Calculated properties

Compound & Space group & Method & r2SCAN volume at 300 K including vibrational effects [A^3/atom] & expt. \\
\hline
Fe3RuS8 & P2/m & r2SCAN+rVV10, at 300 K with vibrations & 14.01 & - \\
tetragonal YC2 & - & r2SCAN, at 300 K with vibrations & 14.11 & volume = 13.95 Å³/atom (diffraction) \\
Mg3HfNi8Ga4 & P-6m2 & r2SCAN, at 300 K with vibrations & 14.09 & - \\
UCoC2 & P4/nmm & r2SCAN, at 300 K with vibrations & 11.18 & - \\
PdPb & P63/mmc & r2SCAN, at 300 K with vibrations & 22.32 & - \\
Be2SiO4 & Pmn21 & r2SCAN, at 300 K with vibrations & 8.86 & Be2SiO4 (R-3): volume = 8.85 Å³/atom (diffraction) \\
Re2Al3Si & P4mm & r2SCAN, at 300 K with vibrations & 14.01 & - \\
inverse Heusler Fe2CoGa & - & r2SCAN, at 300 K with vibrations & 11.94 & Fe2CoGa (Fm-3m): volume = 11.99 Å³/atom (diffraction) \\
LaMoBO6 & P21 & r2SCAN, at 300 K with vibrations & 13.00 & volume = 12.79 Å³/atom (293 K, diffraction) \\
LaTaO4 & C2/c & r2SCAN, at 300 K with vibrations & 13.99 & LaTaO4 (Cmc21): volume = 13.70 Å³/atom (diffraction) \\
SrZrO3 & Pnma & r2SCAN, at 300 K with vibrations & 14.03 & volume = 13.79 Å³/atom (diffraction) \\
LiAlP2S6 & P-31c & r2SCAN+rVV10, at 300 K with vibrations & 19.94 & - \\
TiVCrAl & F-43m & r2SCAN, at 300 K with vibrations & 15.27 & - \\
CaRu2O6 & P-31m & r2SCAN, at 300 K with vibrations & 12.77 & - \\
Sc6Fe16Ga7Si & Fm-3m & r2SCAN, at 300 K with vibrations & 14.91 & - \\
Lu3TaO7 & C2221 & r2SCAN, at 300 K with vibrations & 12.84 & - \\
BeGaBO4 & R-3 & r2SCAN, at 300 K with vibrations & 8.94 & - \\
Be2ScTaO6 & R-3 & r2SCAN, at 300 K with vibrations & 10.10 & - \\
L12 CrNi3 & Pm-3m & r2SCAN, at 300 K with vibrations & 11.11 & - \\
RaInO3 & Pm-3m & r2SCAN, at 300 K with vibrations & 15.90 & - \\
Cu3Cd2Zn & P63/mmc & r2SCAN, at 300 K with vibrations & 14.88 & - \\
WRe8C & Pmn21 & r2SCAN, at 300 K with vibrations & 13.97 & - \\
rhombohedral YOF & - & r2SCAN, at 300 K with vibrations & 13.30 & volume = 13.10 Å³/atom (diffraction) \\
HfTaCo4 & F-43m & r2SCAN, at 300 K with vibrations & 13.31 & - \\